We ran r²SCAN on a Cr-for-Sn substitution in SnTa3 (Pm-3n) (1 in 8) and found that its lattice constant a is 5.272 Å, its mean distance from the doped site to its 12 nearest neighbours is 2.861 Å and its change in volume per atom is -1.241 %.
We ran GGA-PBEsol on a neutral Mn vacancy (site 1 of 2) in Rb2Mn3S4 (C2/m) (36-atom cell) (remark: not the ground state) and found that its calculated gap between filled and empty levels is 0.000 eV.
When an isolated sheet of AlGaSe3 is calculated with rMS-RPBEl, the electron affinity is 3.71 eV.
We ran r²SCAN on In4NAs2Sb (R3m) and found that its density of states within about 0.4 eV of the Fermi level is 0.106 states/eV per atom.
Experiment gives undoped TiZrBa2O6 (alloy, Pm-3m) a band gap of 3.3 eV (diffuse reflectance). We ran HSE on a Ta-for-Zr substitution in TiZrBa2O6 (P4mm) (1 in 4) and found that its calculated widest gap near the Fermi level is 3.862 eV and its calculated gap between filled and empty levels is 0.000 eV.
We ran GGA-PBEsol on TiMo (Pmmn) and found that its energy of formation is -0.09 eV/atom.
We ran r²SCAN on a neutral H vacancy (site 2 of 2) in CaH2O2-II (40-atom cell) and found that its net spin moment of the cell is 1 μB and its largest spin moment on one atom is 0.787 μB.
We ran r²SCAN+D3(BJ) on an isolated sheet of Sb2SeTe2 (P-1) (2 layers) and found that its cleavage energy is 0.31 J/m2.
When PdPtCo2 (P4/nmm) is calculated with r²SCAN, the net moment is 1.17 μB/atom.
When Cu4PtCo (P-3m1) is calculated with WC, the density of states within about 0.2 eV of the Fermi level is 0.587 states/eV per atom, the spin polarisation near the Fermi level is -42.92 % and the largest spin moment on one atom is 1.625 μB.
When the wurtzite boron monophosphide(10-10) surface (P63mc) (16.5 Å film) is calculated with HSE06@PBE, the electron affinity is 4.09 eV.
When a neutral native Ca interstitial in AlGa3Pt4Ca2 (P-4m2) (30-atom cell, from the pure elements) is calculated with GGA-PBEsol, the defect formation energy is 2.71 eV.
We ran vdW-DF on a Sb-for-As substitution in Pt5MgAs (P4/mmm) (1 in 4) (remark: doubtful: it includes the strain energy of another functional's geometry) and found that its substitution energy is 0.21 eV.
When the Al3Zn(010) surface (C2/m) (5.6 Å film) is calculated with LDA, the work function is 4.33 eV.
We ran r²SCAN on MgPb6S7 (C2/m) and found that its hole mass (harmonic mean over directions) is 0.286 m_e.
When an isolated sheet of VNICl3 is calculated with optPBE-vdW, the ionization energy is 6.79 eV.
We ran GGA-PBEsol on InScSi2O7 (C2) and found that its volume is 11.8 Å³/atom.
When the (100) surface of NbRu5 (Cmmm) (7.6 Å film) is calculated with vdW-DF3-opt1 (remark: doubtful: it includes the strain energy of another functional's geometry), the surface energy is 3.28 J/m2.
When ZnReF6 (R-3) is calculated with GGA-PBEsol, the bulk modulus is 23 GPa.
When the CuFeHf2(110) surface (P4/mmm) (6.6 Å film) is calculated with HSE12, the net moment is 0.07 μB/atom.
We ran OFR2 on a sheet of Zr2SeTe3 and found that its ionization energy is 4.91 eV.
When ZrMnLiS4 (Imma) is calculated with LDA, the net moment is 0.55 μB/atom.
When TcRbCs2O4 (I-42m) is calculated with r²SCAN (remark: doubtful), the hole mass (harmonic mean over directions) is 5.567 m_e.
We ran r²SCAN on Pd6InSn7 (Cm) and found that its mean distance from In to its 6 nearest neighbours is 2.840 Å and its mean distance from Sn to its 6 nearest neighbours is 2.821 Å.